Simulation summary

crystal & symmetry & case & functional & remark & result & experiment \\
\hline
tetragonal Ba3In2O6 & I4/mmm, No. 139 & F replacing O (next to 1 In), 16.7% F & GGA-PBE & doubtful & calculated largest eigenvalue gap in the neighborhood of the Fermi level 0.263 eV & undoped Ba3In2O6 (tetragonal, I4/mmm): band gap 2.8 eV (powder) \\
monoclinic ordered In0.375Al0.625Sb & Pm, No. 6 & - & HSE06@PBE & - & calculated largest eigenvalue gap in the neighborhood of the Fermi level 1.279 eV; calculated highest occupied to lowest unoccupied eigenvalue gap 1.279 eV & - \\
rhombohedral CrCl3 & R-3, No. 148 & neutral Cr vacancy defect, 32-atom cell & rev-vdW-DF2 & - & calculated largest eigenvalue gap in the neighborhood of the Fermi level 1.198 eV; calculated highest occupied to lowest unoccupied eigenvalue gap 0.000 eV & undoped CrCl3 (R-3): optical gap 1.76 eV (single crystal, low-temperature absorbance) \\
ZrS2 & - & neutral Zr vacancy in a sheet, under -0.75% of biaxial strain in its plane, 36-atom cell & HSE & - & calculated largest eigenvalue gap in the neighborhood of the Fermi level 0.817 eV; net μ_spin per cell 4 μB; maximum site-projected spin moment 0.368 μB & - \\
Li3VO4 & Pmn21 & neutral V vacancy, 32-atom cell & r²SCAN & - & calculated largest eigenvalue gap in the neighborhood of the Fermi level 1.335 eV; calculated highest occupied to lowest unoccupied eigenvalue gap 1.081 eV & undoped Li3VO4 (Pmn21): optical gap 3.87 eV (single crystal, UV-visible transmission edge) \\
cubic BaZrO3 & Pm-3m, No. 221 & Fe replacing Zr, 14.3% Fe & GGA-PBEsol & doubtful & calculated largest eigenvalue gap in the neighborhood of the Fermi level 1.334 eV & undoped BaZrO3 (cubic perovskite, Pm-3m): band gap 5.3 eV \\
triclinic Al3InGa2N6 & P1, No. 1 & neutral N vacancy defect (site 4 of 6), 36-atom cell & GGA-PBE & doubtful: the moment doesn't fit the electron count, so bands are partly filled on this k-mesh & calculated largest eigenvalue gap in the neighborhood of the Fermi level 1.918 eV; calculated highest occupied to lowest unoccupied eigenvalue gap 0.000 eV & - \\
α-GeTe & R3m & - & GGA-PBE & doubtful & calculated largest eigenvalue gap in the neighborhood of the Fermi level 0.577 eV; calculated highest occupied to lowest unoccupied eigenvalue gap 0.577 eV & band gap 0.6 eV (distorted rock salt) \\